Calculated properties

- In5Al3N8 in P3m1, +1.6% biaxial strain in the (0001) plane, other dimensions held: GGA-PBE mean electron effective mass 0.07 electron masses
- CsCl-type RuZr: MACE-MPA-0 (machine-learned potential) (remark: without LO-TO splitting) highest zone-center phonon frequency 162 cm⁻¹
- CdF6Pb2 in #139: r²SCAN+rVV10 volume 15.0 Å³ per atom
- 2H-silicon carbide, -1% [11-20] uniaxial strain: GGA-PBEsol lowest optical phonon at the zone centre (negative if imaginary) 252.2 cm⁻¹
- GaMg3N in #221: GGA-PBE Poisson's ratio (Hill average) 0.211, longitudinal speed of sound in a polycrystal 6.639 km/s, transverse speed of sound in a polycrystal 4.020 km/s, elastic Debye temperature 522.3 K
- InO3Sc in #161: r²SCAN formation energy -2.81 eV per atom
- GeSi14Sn in #111: GGA-PBEsol volume 20.9 Å³ per atom
- Cd3Cu4O7 in #44: SevenNet-0 (machine-learned potential) bulk modulus 89 GPa
- C2SiW in #186, biaxially strained by -2% in the (0001) plane: MACE-MPA-0 (machine-learned potential) (remark: without LO-TO splitting) highest zone-center phonon frequency 752 cm⁻¹
- Pd5Zr in #216: PET-OMat-S (machine-learned potential) (remark: without LO-TO splitting) highest zone-center phonon frequency 331 cm⁻¹
- Fe2N3 in P-3m1: GGA-PBEsol computed band gap 0.00 eV
- nickel oxide in #225: GGA-PBE (remark: not the ground state; doubtful) density of states within about 0.2 eV of the Fermi level 0.562 states/eV per atom, spin polarisation near the Fermi level 8.41 %, Young's modulus (Hill average) 138.8 GPa, elastic constant C11 224.6 GPa, elastic constant C12 141.8 GPa, Poisson's ratio (Hill average) 0.363 [expt.: Young's modulus = 220 GPa (298 K, fully dense), C11 = 270 GPa, C12 = 125 GPa (NaCl-type, 296 K), Poisson's ratio = 0.28 (single crystal, 298 K)]
- copper gallium oxide in #156: PBE+U density of states within about 0.2 eV of the Fermi level 0.230 states/eV per atom, mean Fermi velocity 1.729 10⁵ m/s, spin polarisation near the Fermi level -48.09 %, largest spin moment on one atom 0.081 μB
- Nb2W2Se5Te3 in P3m1, +1% biaxial strain in the (0001) plane: rev-vdW-DF2 strain normal to the (0001) plane -0.322 %
- lithium scandate in #141: GGA-PBEsol computed band gap 3.87 eV
- diamond (carbon), at 1.5 GPa: GGA-PBE bulk modulus 438 GPa [expt.: C (diamond, Fd-3m) at ambient pressure: bulk modulus = 442 GPa]
- RuPtNi2Al8 in C2: PET-OMAD-S (machine-learned potential) volume 14.9 Å³ per atom
- Fe5Mn2 in #166, +1.5% [0001] uniaxial strain: GGA-PBE (remark: doubtful) density of states within about 0.2 eV of the Fermi level 1.775 states/eV per atom, energy relative to the unstrained cell 3.773 meV/atom, uniaxial stress, positive in tension 7.617 GPa
- Co2Ni2Pd in #166, at 10 GPa: GGA-PBEsol density of states within about 0.2 eV of the Fermi level 1.158 states/eV per atom, spin polarisation near the Fermi level -71.98 %, largest spin moment on one atom 1.817 μB
- Mo2SSe3, two-dimensional structure, +3.2% uniaxial strain along the shortest lattice vector, other dimensions fixed: GGA-PBE (remark: doubtful) ionization potential 5.34 eV
- Al2InN4Sc in #111: GGA-PBEsol (remark: doubtful) hole mass (harmonic mean over directions) 1.676 m_e
- O5SnW in #107: TPSS computed smallest direct gap 2.196 eV
- C4Ge4Si7Sn in #156: SevenNet-l3i5 (machine-learned potential) formation energy 0.30 eV per atom
- Sn2V in #70: GGA-PBEsol density of states within about 0.4 eV of the Fermi level 0.689 states/eV per atom